compound, symmetry, system, theory, remark, result, measured
HfRh3In2, Cmmm, -, PBEsol, -, density of states within about 0.4 eV of the Fermi level 0.472 states/eV per atom, -
RbLiCl2, Cmcm, "(100) surface, 6.1 Å film", r²SCAN, -, surface energy 0.29 J/m², -
Ba2HfS2Se2, I4/mmm, -, PET-OMat-S (machine-learned potential), -, formation energy -1.89 eV per atom, -
AlVO4, C2/m, "(001) surface plane, 6.0 Å slab", BEEF-vdW, -, ionization energy 7.32 eV, -
Cd5Hg2S6Se, Imm2, "neutral Cd-on-Hg antisite defect (next to 4 S), 28-atom simulation cell", HSE06, -, calculated widest gap near the Fermi level 1.335 eV; calculated gap between filled and empty levels 1.335 eV, -
PtB, R-3m, -, r²SCAN, -, lattice constant a 3.076 Å; lattice constant c 17.02 Å, -
La2LuScO6, P-6m2, "(11-20) surface, 5.6 Å film", r²SCAN+D3(BJ)-ATM, -, surface energy 1.25 J/m², -
Ga2Al3InN6, P1, -, PBEsol, -, median energy of the optical transitions 7.264 eV; energy of mixing from GaAl2N3 and GaIn2N3 in the Cc structure 21.12 meV/atom, -
Ti3Mo2, R-3m, "(0001) surface, 4.6 Å film", HSE06, doubtful: it includes the strain energy of another functional's geometry, surface energy 2.40 J/m², -
delafossite ScAgO2, R-3m, -, HSE06, -, calculated band gap 3.56 eV, "optical gap = 3.8 eV (powder, diffuse reflectance)"
Ag2AuVS4, I-42m, "neutral vanadium-on-Au antisite defect, 32-atom simulation cell, with respect to the elemental phases", SCAN, doubtful: it includes the strain energy of another functional's geometry, formation energy -1.94 eV, -
K2PdS2, -, "(100)-oriented slab, thickness ≈ 9 Å, Na substituted for the outermost K", r²SCAN, -, density of states within about 0.2 eV of the Fermi level 0.196 states/eV per atom, -
TaW5Mo3, P-1, "neutral missing Mo atom (site 1 of 4), 36-atom simulation cell, with respect to the elemental phases", PET-OMAD-S (machine-learned potential), -, formation energy 3.67 eV, -
WPdNi4, F-43m, -, r²SCAN+rVV10, -, density of states within about 0.4 eV of the Fermi level 0.788 states/eV per atom, -
GaSnBi, I4mm, "(100) surface plane, 12.0 Å slab", PBEsol, -, work function 4.04 eV, -
RhPt2Ni5, I4/mmm, -, HISS, -, density of states within about 0.4 eV of the Fermi level 0.322 states/eV per atom; spin polarisation near the Fermi level -22.13 %; largest spin moment on one atom 1.266 μB, -
ScPt5Pd2, I4/mmm, -, r²SCAN, -, density of states within about 0.4 eV of the Fermi level 0.863 states/eV per atom, -
Pb8S5Se3, Pm, "Cl substituting for S (site 2 of 5), 1 in 10", PBEsol, -, substitution energy -0.23 eV, -
VFe4AlSi2, R-3m, "Mo incorporated on the vanadium sublattice, 1 of 4 replaced", LDA, "doubtful: the moment doesn't fit the electron count, so bands are partly filled on this k-mesh", net spin moment of the cell 0.777 μB; largest spin moment on one atom 0.077 μB, -
MgLa2Zn4In3, C222, "Au substituting for In (4-fold site), 1 in 9", r²SCAN+SOC, -, density of states within about 0.4 eV of the Fermi level 0.427 states/eV per atom, -
Ca2YAgSe4, P2/m, "neutral missing Ag atom, 32-atom simulation cell", HSE06, "doubtful: the k-mesh, or the interpolation on it, may be too coarse", calculated widest gap near the Fermi level 1.408 eV, -
Ba3MnGe2O8, P-3m1, "neutral Mn-on-Ge antisite defect, 28-atom simulation cell", PBEsol, -, net spin moment of the cell 13 μB; largest spin moment on one atom 3.575 μB, -
SrYSe2F, P4/nmm, "(100) surface, 8.1 Å film", PBEsol, -, electron affinity 3.81 eV, -
Ca2AsI, P3m1, "Sn substituting for As, 11.1% Sn", PBEsol, -, net spin moment of the cell 0.998 μB; largest spin moment on one atom 0.254 μB, -